- monoclinic NiPdGe2 [P21/m, #11]: DFT-PBEsol density of states within about 0.2 eV of the Fermi energy 0.332 states/eV per atom
- GdFeO3-type TiLaO3, uniaxial strain ∥ [001]: -1.6%: DFT (r2SCAN) d_max from O to its first coordination shell 2.013 angstrom, average strain perpendicular to the loading direction 0.593 %
- rhombohedral NiCo3 [R-3m, #166], +1.5% (0001) biaxial strain: MEAM (force field) ΔE vs. the undeformed cell 5.382 meV atom⁻¹, mean in-plane stress (negative in compression) 5.078 GPa
- ZnSc2HfO6 [P-6m2]: HSEsol theoretical band-gap energy 1.05 eV
- hexagonal ZnSe [P63mc, #186], uniaxial strain ∥ [11-20]: -2.4%: DFT-PBEsol cell volume per atom 22.1 Å3/atom; vs expt.: unstrained ZnSe (F-43m): volume = 22.76 Å³/atom (diffraction)
- monoclinic ZnCdMg4S6 [P2/m, #10]: SCAN0 theoretical min. direct gap 3.788 eV
- rhombohedral BiSr3O6 [R-3, #148], uniaxial strain ∥ [0001]: +1%: DFT (LDA) cell volume per atom 16.2 Å3/atom
- trigonal Cu2Mg2Ba3As4 [P-3m1, #164], fixed Ba3Mg2Cu2Sb4 cell: hybrid DFT (HSE06) theoretical min. direct gap 0.622 eV